GGA-PBEsol predicts that NbAlRu in Pmma has a volume of 15.3 Å³ per atom.

vdW-DF-cx predicts that C<sub>3</sub>H<sub>3</sub>IO<sub>2</sub> in Cmce (remark: doubtful) has a hole mass (harmonic mean over directions) of 3.188 m_e.

SOGGA predicts that La<sub>2</sub>LuScO<sub>6</sub> in P-6m2 has a hole mass (harmonic mean over directions) of 1.617 m_e.

MACE-MPA-0 (machine-learned potential) gives Pb<sub>3</sub>ZnSSe<sub>3</sub> in Cm a formation energy of -0.53 eV per atom.

r2SCAN meta-GGA predicts that Sr<sub>2</sub>PtNiO<sub>6</sub> in R-3 (-0.5% equibiaxial strain in (11-20)) has an energy relative to the unstrained cell of 0.485 meV/atom and a mean in-plane stress, positive in tension of -1.171 GPa.

r2SCAN meta-GGA predicts that Cr<sub>2</sub>PtPdNi<sub>2</sub> in P4/mmm (remark: not the ground state; doubtful) has a volume of 12.3 Å³ per atom.

SevenNet-l3i5 (machine-learned potential) predicts that Ta<sub>2</sub>Co<sub>3</sub>NiSi<sub>4</sub> in C222 has a lowest optical phonon at the zone centre (negative if imaginary) of -56.57 cm⁻¹.

r2SCAN meta-GGA gives CaTaNO2 in P4mm a calculated band gap of 2.54 eV. As measured, CaTaNO2 (orthorhombic perovskite, Pnma) has a band gap of 2.4 eV (powder, diffuse reflectance).

PBEsol+SOC predicts that NbMo in R-3m (remark: doubtful: it includes the strain energy of another functional's geometry) has a formation energy of 0.27 eV per atom.

r2SCAN meta-GGA gives Nb<sub>3</sub>SnO<sub>8</sub> in P2 a formation energy of -2.57 eV per atom.

BEEF-vdW gives Al<sub>7</sub>As<sub>3</sub>Bi<sub>4</sub> in R3m (remark: doubtful: it includes the strain energy of another functional's geometry) a formation energy of -0.07 eV per atom.

HSE06 hybrid DFT predicts that Y<sub>2</sub>S<sub>2</sub>Se in C2 has an energy relative to the Immm order of 18.78 meV/atom.

GGA-PBEsol gives TiFe4Zn in F-43m (+1.6% biaxial strain in the (110) plane) (remark: doubtful) a density of 7.666 g/cm³, a mean distance to the nearest neighbour of 2.448 Å, a shortest distance from Fe to its first shell of neighbours of 2.290 Å, a longest distance from Fe to its first shell of neighbours of 2.384 Å and a strain normal to the (110) plane of -1.104 %.

r2SCAN meta-GGA gives dysprosium disilicate in C2/m a net magnetic moment of 0.91 μB per atom.

GGA-PBEsol gives W<sub>2</sub>Mo<sub>2</sub>CrN<sub>5</sub> in P3m1 (4% unlike-species pairs, P3m1 ordering) a formation energy of -0.45 eV per atom.

TM gives Hf<sub>2</sub>VRu in P4/mmm (remark: not the ground state) a density of states within about 0.2 eV of the Fermi level of 0.986 states/eV per atom, a mean Fermi velocity of 2.696 10⁵ m/s, a spin polarisation near the Fermi level of -25.58 % and a largest spin moment on one atom of 1.593 μB.

DFT-LDA gives C<sub>2</sub>N<sub>2</sub>Se in Cmce (at 2 GPa) a volume of 16.5 Å³ per atom. In experiments on C2N2Se (Pbca) at ambient pressure, the volume is 18.94 Å³/atom (200 K, diffraction).

GGA-PBEsol gives Ag<sub>3</sub>NbSeTe<sub>3</sub> in R3m a formation energy of -0.25 eV per atom.

DFT-LDA gives MoSn<sub>2</sub>Se<sub>3</sub>Te<sub>3</sub> in P3m1 a calculated band gap of 0.00 eV.

MACE-MPA-0 (machine-learned potential) gives Ca<sub>2</sub>IrInO<sub>6</sub> in C2/m (remark: without LO-TO splitting) a highest zone-center phonon frequency of 648 cm⁻¹.

rev-vdW-DF2 gives PdNb<sub>2</sub>S<sub>6</sub> in C2/m (uniaxial [010] strain of +1%) a density of states within about 0.2 eV of the Fermi level of 0.158 states/eV per atom.

TASK predicts that PbSiGe2 in Pmm2 has a density of states within about 0.2 eV of the Fermi level of 0.029 states/eV per atom.

PET-OMAD-S (machine-learned potential) predicts that PbZn<sub>5</sub>S<sub>5</sub>Se in P3m1 (remark: without LO-TO splitting) has a highest zone-center phonon frequency of 343 cm⁻¹.

GGA-PBEsol predicts that PbFe<sub>2</sub>ZrO<sub>6</sub> in R32 has a density of states within about 0.2 eV of the Fermi level of 0.463 states/eV per atom, a spin polarisation near the Fermi level of -74.88 % and a largest spin moment on one atom of 2.383 μB.

HSE06 hybrid DFT predicts that PtAu2AgIn2 in R3m (at 1.5 GPa) has a calculated band gap of 0.00 eV.

r2SCAN meta-GGA predicts that BaRuPF in P4/nmm (uniaxial [100] strain of +1%) has a density of states within about 0.2 eV of the Fermi level of 0.262 states/eV per atom, an energy relative to the unstrained cell of 0.736 meV/atom and a uniaxial stress, positive in tension of 1.189 GPa.

v2-sregTM predicts that Sn<sub>4</sub>PbAs<sub>2</sub> in P1 has a density of states within about 0.4 eV of the Fermi level of 0.250 states/eV per atom.

r2SCAN meta-GGA gives In3AlSb4 in Amm2 (on the lattice of Ga3AlSb4) a mean distance to the nearest neighbour of 2.626 Å and a mean distance from the In site to its 4 nearest neighbours of 2.692 Å.

GGA-PBEsol gives MnRh<sub>2</sub>Pt<sub>6</sub> in C2/m (lattice fixed to that of MnRh<sub>2</sub>Ni<sub>6</sub>) a net magnetic moment of 0.24 μB per atom.

GGA-PBEsol gives Sc<sub>6</sub>Cu<sub>4</sub>AlIn in Cmmm (remark: doubtful: it relaxed to a cell whose proportions differ from the given one's by over 8%) a calculated band gap of 0.00 eV.

HSE06 hybrid DFT predicts that RbNa<sub>2</sub>Au<sub>3</sub>BiSb in R3m has a formation energy of -0.41 eV per atom.

WC predicts that CaLiSeF in P4/nmm has a volume of 16.8 Å³ per atom.